| Compound | Symmetry | System | Method | Remark | Result | experimental value |
|---|---|---|---|---|---|---|
| lead scandium tantalum oxide | Pmm2, orthorhombic | - | r2SCAN+rVV10 | doubtful | hole mass (harmonic mean over directions) 0.557 m_e | - |
| ordered TiSi0.5Ge0.5 | Pmmm, orthorhombic | -0.8% uniaxial strain along [100] | PBE | - | computed band gap 0.00 eV | - |
| Cd3Mg4S4Se3 | R3m, rhombohedral | -1.2% biaxial strain in the (11-20) plane | PBEsol | - | strain normal to the (11-20) plane 1.229 % | - |
| α-MnS | Fm-3m | at 6 GPa | PBE | not the ground state; doubtful | net moment 2.12 μB per atom | - |
| tetragonal perovskite lead titanium oxide | - | - | PBEsol | - | lattice constant a 3.875 Å; lattice constant c 4.206 Å; density 7.968 g/cm³; mean distance to the nearest neighbour 1.996 Å; shortest distance from Pb to its first shell of neighbours 2.496 Å; longest distance from Pb to its first shell of neighbours 2.786 Å | a = 3.902, c = 4.156 Å (tetragonal perovskite, single crystal, 298 K, neutron diffraction), density 7.94 g/cm³ (tetragonal, calculated from crystal structure) |
| ordered W0.25Mo0.75O2 | P-6m2, hexagonal | - | HSE06@PBE | - | computed band gap 1.27 eV | - |
| InGaS2 | P63mc | on the lattice of InGaSe2 | HSE06@PBE | - | computed band gap 1.16 eV | - |
| BiSbTe3 | - | 2D slab | HSE06 | - | computed smallest direct gap 1.431 eV | - |
| LuNbP2I2 | Pm, monoclinic | +4.5% biaxial strain in the (100) plane | PBE+D3(BJ) | doubtful | hole mass (harmonic mean over directions) 1.487 m_e | - |
| TaWMo4P6 | Pmm2, orthorhombic | -1.6% biaxial strain in the (010) plane | PBEsol | - | density of states within about 0.4 eV of the Fermi level 0.386 states/eV per atom; energy relative to the unstrained cell 9.172 meV/atom; mean in-plane stress, positive in tension -6.464 GPa | - |
| YMoSe3 | P3m1, trigonal | +2.4% biaxial strain in the (0001) plane | PBE+D3(BJ) | - | strain normal to the (0001) plane -2.246 % | - |
| Zn3SeTe2 | P3m1, trigonal | - | PBEsol | - | hole mass (harmonic mean over directions) 0.185 m_e | - |
| ordered BaSn0.5Ge0.5Te2 | - | 2D slab | GLLB-SC | - | hole mass (harmonic mean over directions) 0.331 m_e | - |
| FeNiB | Fmmm | -3% biaxial strain in the (010) plane | PBE | - | computed band gap 0.00 eV | - |
| ordered In0.625Ga0.375N | P-4, tetragonal | +1% biaxial strain in the (001) plane, other dimensions held | PBE | - | mean distance to the nearest neighbour 2.059 Å; shortest distance from In to its first shell of neighbours 2.177 Å; longest distance from In to its first shell of neighbours 2.203 Å | - |
| HgMnSi | F-43m, cubic | - | PBE | not the ground state | lowest optical phonon at the zone centre (negative if imaginary) 138.8 cm⁻¹ | - |
| RbLi2Sb | Fm-3m | - | SCAN | - | hole mass (harmonic mean over directions) 0.258 m_e | - |
| Zr5AlSb3 | P63/mcm | - | WC | - | density of states within about 0.4 eV of the Fermi level 0.492 states/eV per atom | - |
| CoPt | Pm-3m, cubic | - | PBE | - | volume 13.7 Å³ per atom | CoPt (P4/mmm): volume 13.34 Å³/atom (diffraction) |
| WV7N8 | P-3m1, trigonal | - | PBEsol | - | density of states within about 0.4 eV of the Fermi level 0.411 states/eV per atom | - |
| FeNiB2 | Amm2 | - | PBEsol | - | density of states within about 0.2 eV of the Fermi level 0.456 states/eV per atom; mean Fermi velocity 3.009 10⁵ m/s; spin polarisation near the Fermi level 5.86 %; largest spin moment on one atom 0.946 μB | - |
| Y2ZnSe4 | Fd-3m | - | PBE | - | lattice constant a 11.53 Å; density 4.844 g/cm³; mean distance to the nearest neighbour 2.626 Å | - |
| HfSSe | - | 2D slab | revTPSS | - | electron affinity 5.07 eV | - |
| BaPd2PAs | P4mm, tetragonal | - | rVV10 | - | energy of formation -0.74 eV per atom | - |